Simulation summary

| Crystal | Space group | System | Functional | Remark | Total magnetic moment per atom [Bohr magnetons per atom] | experiment |
|---|---|---|---|---|---|---|
| AsBFeNi | Pm | at 6 GPa | revPBE | - | 0.17 | - |
| VNbS4 | - | sheet, -1% uniaxial strain along a shortest lattice vector | PBE | - | 0.29 | - |
| ClKPTi | R3m | -1.5% uniaxial strain along [0001] | PBEsol | - | 0.25 | - |
| GaNi2O6Os | P21/c | - | r2SCAN | - | 0.00 | - |
| AuMn2Ni | P4/mmm | - | PBE | - | 2.12 | - |
| In3O6V | R3 | - | PBEsol | - | 0.19 | - |
| iron orthotantalate | P21/c | - | r2SCAN | not the ground state | 0.83 | - |
| FeNi | P-6m2 | -1.6% uniaxial strain along [1-100] | PBEsol | - | 1.55 | unstrained Fe0.5Ni0.5 (alloy, Fm-3m): saturation moment per atom = 1.56 μB (single crystal, 300 K, disordered, volume magnetization) |
| CoMnNiPt | Pmmm | - | WC | - | 1.09 | - |
| CdCl4Mn | - | 2D sheet, on the lattice of MgCdCl4 | HSE06 | - | 0.83 | - |
| MnO7SrV2 | P21 | - | PBE+U | - | 0.46 | - |
| Cr2F3O3V | Pmn21 | - | PBE+U | - | 0.89 | - |
| RuCo | P-3m1 | - | PBE | - | 0.69 | - |
| CrLu2O6V | P4/mmm | on the lattice of La2VCrO6 | PBE | - | 0.49 | - |
| CCo2FeSn | P4/mmm | +0.75% biaxial strain in the (001) plane | PBE | doubtful | 0.52 | - |
| FeNO2Sr | P4/mmm | - | PBEsol | - | 0.42 | - |
| post-perovskite calcium iridate | - | at 16 GPa | optB88-vdW | doubtful | 0.00 | CaIrO3 (Cmcm) at ambient pressure: saturation moment per atom = 0.008 μB (polycrystal, 5 K, SQUID magnetometry) |
| Ru2Rh3Co3 | P3m1 | +2% biaxial strain in the (0001) plane | PBEsol | - | 0.78 | - |
| Fe6Ga6Hf | Immm | +3% biaxial strain in the (001) plane, other dimensions held | LAK | - | 1.10 | - |
| FeNa4Ni3O8 | C2/m | - | PBE+U | - | 0.50 | - |
| Ni4TiSiO8 | F-43m | - | r2SCAN | - | 0.57 | - |
| AlFeO6Sb2 | C2/m | - | PBE | doubtful | 0.25 | - |
| Ba2FeVO6 | Pmm2 | -4.5% biaxial strain in the (100) plane, other dimensions held | PBEsol | - | 0.31 | - |
| Fe6MnPt | P4/mmm | +1% uniaxial strain along [110], other dimensions held | PBEsol | - | 2.18 | - |
| O6RbReV | Ima2 | - | r2SCAN | - | 0.11 | - |
| La2Mn3Ir3Ge4 | P2/m | -0.75% biaxial strain in the (001) plane | PBE | - | 0.58 | - |
| KCuVN2 | P-4m2 | -0.5% biaxial strain in the (001) plane | r2SCAN | doubtful | 0.20 | - |
| As2Br2TaV | - | 2D sheet, -1% biaxial strain in its plane | PBEsol | - | 0.19 | - |
| CoFe2Ni | P4/mmm | -0.5% biaxial strain in the (100) plane | PBEsol | - | 1.92 | - |
| manganese aluminum | Pm-3m | - | PBE | not the ground state | 0.00 | - |
| Co2PdPt | Pmmm | +0.75% biaxial strain in the (001) plane | LDA | - | 1.07 | - |
| Ag6Mo | Fm-3m | - | PBEsol | - | 0.58 | - |